Calculated properties

At the vdW-DF2 level, HfTaWC [#187] (remark: doubtful: it includes the strain energy of another functional's geometry) shows a formation energy of -0.13 eV per atom.

According to r2SCAN meta-GGA, Na<sub>2</sub>RuO<sub>3</sub> [#12] (remark: doubtful: it includes the strain energy of another functional's geometry) has a formation energy of -1.57 eV per atom.

According to DFT-LDA, Sn<sub>4</sub>AlInN<sub>2</sub> [#187] has a formation energy of 0.25 eV per atom.

At the DFT-LDA level, InAl2AsBi2 [Cm] (remark: doubtful: it includes the strain energy of another functional's geometry) shows a formation energy of -0.06 eV per atom.

According to rVV10, Hf3S4Se2 [P-3m1] has a formation energy of -1.56 eV per atom.

According to revPBE, Ca<sub>5</sub>Ge<sub>3</sub>H [#140] (remark: doubtful: it includes the strain energy of another functional's geometry) has a formation energy of -0.59 eV per atom.

At the PBE+rVV10L level, WReS<sub>4</sub> [#6] (remark: doubtful: it includes the strain energy of another functional's geometry) shows a formation energy of -0.64 eV per atom.

According to DFT (PBEsol), Pd<sub>2</sub>Ni<sub>6</sub>GeSi<sub>7</sub> [#6] has a formation energy of -0.55 eV per atom.

At the rSCAN level, GeTeO<sub>4</sub> [#65] (remark: doubtful: it includes the strain energy of another functional's geometry) shows a formation energy of -1.22 eV per atom.

At the DFT (PBEsol) level, rutile tungsten(IV) oxide shows a formation energy of -1.95 eV per atom. In the lab, WO2 (P21/c) shows a formation enthalpy of -589.6 kJ/mol (298 K, Kubaschewski thermochemical tables).

At the PET-MAD-S 1.6 (machine-learned potential) level, ScYAlN<sub>3</sub> [#156] shows a formation energy of -1.74 eV per atom.

According to LAK, ScAg2 [I4/mmm] (remark: doubtful: it includes the strain energy of another functional's geometry) has a formation energy of -0.09 eV per atom.